Calculated properties

ZnCdSSe (#156) by LDA => computed direct gap E_g,dir 0.522 eV [experimental value: Cd0.5Zn0.5S0.5Se0.5 (wurtzite, P63mc): band gap 2.43 eV (film, 300 K, optical transmission)]
ZrCoBi (F-43m), -0.5% uniaxial strain along [001] by r²SCAN => strain-induced change in total energy 0.399 meV/atom, tension-positive uniaxial stress -1.190 GPa
Pb3La5Cl (#193) by PET-OMat-S (machine-learned potential) (remark: without LO-TO splitting) => ω_max(Γ) 193 cm⁻¹
Au5In (Pmm2) by GGA-PBEsol => ΔH_f -0.03 eV/atom
Co2VGe (#225) by GGA-PBE => magnetization M 0.75 μ_B/atom
LaGe3 (#221) by r²SCAN => average volume per atom 21.9 A^3/atom
MgZnO2 (P3m1), +1.5% biaxial strain in the (11-20) plane by PET-MAD-S 1.6 (machine-learned potential) => strain-induced change in total energy 3.029 meV/atom, mean in-plane stress σ_∥ (positive = tensile) 2.797 GPa
SnTiCa2O6 (#25) by GGA-PBEsol (remark: doubtful) => m_h* (harmonic average over directions) 1.523 mₑ
SnSiGe2 (#156), under biaxial strain of +0.75% in the (0001) plane by MS2 => average volume per atom 25.0 A^3/atom
Na2ZnGe (Cmcm), +1.2% shear strain between [010] and [100] by revPBE => strain-induced change in total energy 0.131 meV/atom, σ_shear 0.137 GPa
PdPtCo2Si2 (#115), +4.5% axial strain along [001] at fixed cross-section by GGA-PBEsol => DOS within ~0.2 eV of E_F 0.550 states/eV per atom, strain-induced change in total energy 26.99 meV/atom, tension-positive uniaxial stress 13.25 GPa
MoVS3Se (#156) by LDA => computed energy gap 0.00 eV